Calculated properties

Within r2SCAN, Te2SeSO8 (Cm, #8) (+2% biaxial strain in the (010) plane) is found to have a lattice parameter a of 13.32 Å, a b lattice parameter of 6.654 Å, a unit-cell parameter c of 4.557 Å, a theoretical density of 4.282 g/cc, a mean nearest-neighbour distance of 1.716 Å and a d_min(Se–first shell) of 1.696 Å.
Within N12, Ge7Si9 (P3m1, #156) is found to have a formation energy per atom of 0.04 eV atom⁻¹.
CsRbAu2Cl2F4 (Cm, #8) was studied in PBEsol (remark: doubtful), where its harmonic mean of the directional hole effective masses equals 3.109 m0.
Within HSE06, AgTlTe (Pnma, #62) is found to have a computed E_g (direct) of 1.236 eV.
Within optB88-vdW, Au2Cd (Immm, #71) is found to have a mean density of states in a window of roughly ±0.2 eV centred on E_F of 0.289 states/eV per atom and an avg. Fermi velocity v_F of 13.58 10⁵ m/s.
When unstrained Ca3SiO (Imma) is measured, the band gap is 0.87 eV (powder, diffuse reflectance). Ca3SiO (Imma, #74) (+2% biaxial strain in the (001) plane) was studied in SCAN0, where its computed E_g (direct) equals 1.282 eV.
Within PBEsol, Sr4ZnCd (Cmmm) is found to have a bulk modulus K of 20 GPa.
MgRhPtAu (Pmmm) was studied in HSE06, where its computed band gap equals 0.00 eV.
LaScS3 (Cmcm) was studied in r2SCAN, where its theoretical density equals 4.171 g/cc, its mean nearest-neighbour distance equals 2.627 Å, its lattice parameter a equals 3.866 Å, its b lattice parameter equals 12.32 Å, its unit-cell parameter c equals 9.366 Å and its mean Sc-site bond distance (CN = 6) equals 2.588 Å.
Ga3VO7 (R3m, #160) was studied in r2SCAN (remark: doubtful), where its electron effective mass equals 5.11 m0.
Within r2SCAN, Mg2ZnCd3Se6 (P1, #1) is found to have a bulk modulus K of 52 GPa.
Experimentally, MgP4 (P21/c) at ambient pressure has a volume of 19.46 Å³/atom (diffraction). Within r2SCAN, MgP4 (magnesium tetraphosphide) (P2_1/c, #14) (at 10 GPa) is found to have a V/N of 17.4 Å³/atom.
Rb3K3TeS2Se3 (R3) (-1.5% uniaxial strain along [1-100]) was studied in r2SCAN (remark: without LO-TO splitting), where its ω_max(Γ) equals 360 cm⁻¹.
Pt2B (P6_3/mmc, #194) was studied in HSE06, where its V/N equals 12.7 Å³/atom.
IrPdCuAl (F-43m, #216) (-0.5% uniaxial strain along [110]) was studied in PBEsol, where its mean density of states in a window of roughly ±0.2 eV centred on E_F equals 0.376 states/eV per atom, its avg. Fermi velocity v_F equals 5.416 10⁵ m/s, its total energy per atom referenced to zero strain equals 0.208 meV/atom and its applied uniaxial stress (σ > 0 for tension) equals -1.036 GPa.
Sr2SbBr (I41/amd) was studied in r2SCAN, where its V/N equals 36.6 Å³/atom.
Pt3Au (P4/mmm) was studied in rev-vdW-DF2, where its V/N equals 15.9 Å³/atom.
AuCd2GaO4 (I-42m, #121) was studied in MACE-MPA-0 (machine-learned potential) (remark: without LO-TO splitting), where its ω_max(Γ) equals 591 cm⁻¹.
In experiments on unstrained Li2O (Fm-3m), the volume is 8.19 Å³/atom (diffraction). Li2O (lithia) (P4_2/mnm, #136) (-2.4% biaxial strain in the (110) plane) was studied in PBEsol, where its V/N equals 9.0 Å³/atom.
Within PET-MAD-S 1.6 (machine-learned potential), NbTiSi (I4/mmm, #139) is found to have a C44 of 86.24 GPa, a Poisson's ratio (Hill) of 0.271, a polycrystalline longitudinal sound velocity of 6.809 km/s, a v_t (polycrystal) of 3.814 km/s and a Debye temperature (elastic) of 504.9 K.
Sr2OsO6 (P-3) was studied in PBEsol (remark: without LO-TO splitting), where its ω_max(Γ) equals 803 cm⁻¹.
VPt (P2_1/m, #11) (on the lattice of VNi) was studied in LDA, where its mean density of states in a window of roughly ±0.2 eV centred on E_F equals 0.767 states/eV per atom and its avg. Fermi velocity v_F equals 3.920 10⁵ m/s.
Within r2SCAN, NaRbSe (P4/nmm) is found to have an electron effective mass of 0.28 m0.
CoPtSi2 (Pmc2_1, #26) was studied in vdW-DF-cx, where its formation energy per atom equals -0.63 eV atom⁻¹.